DFT results

At the DFT-HSE06 level, trigonal Ba3CdNb2O9 [P-3m1, no. 164] shows a calculated minimum direct energy gap of 4.62 eV and a calculated Eg (with SOC) of 4.46 eV.

At the DFT-HSE06 level, triclinic Ba3Fe3N5 [P-1, no. 2] shows a calculated minimum direct energy gap of 0.44 eV.

According to DFT-HSE06, PbYCuSe2S [Cmcm] has a calculated minimum direct energy gap of 2.48 eV, a calculated Eg (with SOC) of 1.96 eV and a calculated minimum vertical band gap in the presence of SOC of 2.21 eV.

At the DFT-HSE06 level, phoenicochroite (Pb2CrO5) shows a calculated minimum direct energy gap of 3.01 eV, a calculated Eg (with SOC) of 2.68 eV and a calculated minimum vertical band gap in the presence of SOC of 3.03 eV. In the lab, Pb2CrO5 (C2/m) shows a band gap of 2.2 eV (film, spectral photoconductivity).

According to DFT-HSE06, Ba2PbTeO6 [C2/m] has a calculated minimum direct energy gap of 3.96 eV, a calculated Eg (with SOC) of 2.78 eV and a calculated minimum vertical band gap in the presence of SOC of 3.80 eV.

According to DFT-HSE06, triclinic C12H16Cl2N2O [P-1, no. 2] has a calculated minimum direct energy gap of 3.36 eV and a calculated Eg (with SOC) of 3.35 eV.

According to DFT-HSE06, monoclinic K3Y2AcO6 [C2/m, no. 12] has a calculated minimum direct energy gap of 5.17 eV, a calculated Eg (with SOC) of 4.74 eV and a calculated minimum vertical band gap in the presence of SOC of 4.95 eV.

At the DFT-HSE06 level, trigonal Rb2CuIrCl6 [P-3m1, no. 164] shows a calculated minimum direct energy gap of 2.64 eV, a calculated Eg (with SOC) of 2.58 eV and a calculated minimum vertical band gap in the presence of SOC of 2.71 eV.

According to DFT-HSE06, orthorhombic ordered CdSe0.75S0.25 [Pmn21, no. 31] has a calculated minimum direct energy gap of 1.72 eV and a calculated Eg (with SOC) of 1.63 eV.

According to r2SCAN+U, monoclinic Na5NpO4 [C2/m, no. 12] has a calculated minimum direct energy gap of 0.77 eV and a calculated Eg (with SOC) of 0.73 eV.

According to DFT-HSE06, trigonal U2NpO6 [P-3m1, no. 164] has a calculated minimum direct energy gap of 1.74 eV.

At the DFT-HSE06 level, hexagonal Na2MgSi [P63/mmc, no. 194] shows a calculated minimum direct energy gap of 0.56 eV and a calculated Eg (with SOC) of 0.37 eV.

According to r2SCAN+rVV10, monoclinic CaNTe [P21/c, no. 14] has a calculated minimum direct energy gap of 1.81 eV and a calculated Eg (with SOC) of 1.52 eV.

At the DFT-r2SCAN level, hexagonal Y2CS [P63/mmc, no. 194] shows a calculated minimum direct energy gap of 0.58 eV.

At the r2SCAN+U level, CaCu3Cr2Sb2O12 [Pn-3] shows a calculated minimum direct energy gap of 1.67 eV and a calculated Eg (with SOC) of 1.61 eV.

According to DFT-HSE06, CsAuSiS3 [C2/m] has a calculated minimum direct energy gap of 3.20 eV, a calculated Eg (with SOC) of 2.78 eV and a calculated minimum vertical band gap in the presence of SOC of 3.12 eV.

At the DFT-HSE06 level, LuCu2ScO2Se2 [P4mm] shows a calculated minimum direct energy gap of 2.31 eV and a calculated Eg (with SOC) of 2.21 eV.

At the DFT-HSE06 level, trigonal Mg5MnSb4 [P3m1, no. 156] shows a calculated minimum direct energy gap of 0.87 eV and a calculated Eg (with SOC) of 0.65 eV.

At the DFT-HSE06 level, Cs2RhF6 [I4/mmm] shows a calculated minimum direct energy gap of 2.34 eV.

According to DFT-HSE06, orthorhombic Cd2RhO4 [Pbam, no. 55] has a calculated minimum direct energy gap of 1.11 eV.

At the DFT-HSE06 level, orthorhombic Ba3Sb4 [Fdd2, no. 43] shows a calculated minimum direct energy gap of 0.98 eV, a calculated Eg (with SOC) of 0.72 eV and a calculated minimum vertical band gap in the presence of SOC of 0.87 eV.

At the DFT-HSE06 level, monoclinic Cs3CeY2Te6 [C2/m, no. 12] shows a calculated minimum direct energy gap of 2.59 eV.

At the DFT-HSE06 level, TlFeMo2O8 [Pnma] shows a calculated minimum direct energy gap of 3.70 eV and a calculated Eg (with SOC) of 3.68 eV.

According to DFT-HSE06, C8H10K2N2Zn [C2/c] has a calculated minimum direct energy gap of 6.09 eV and a calculated Eg (with SOC) of 6.09 eV.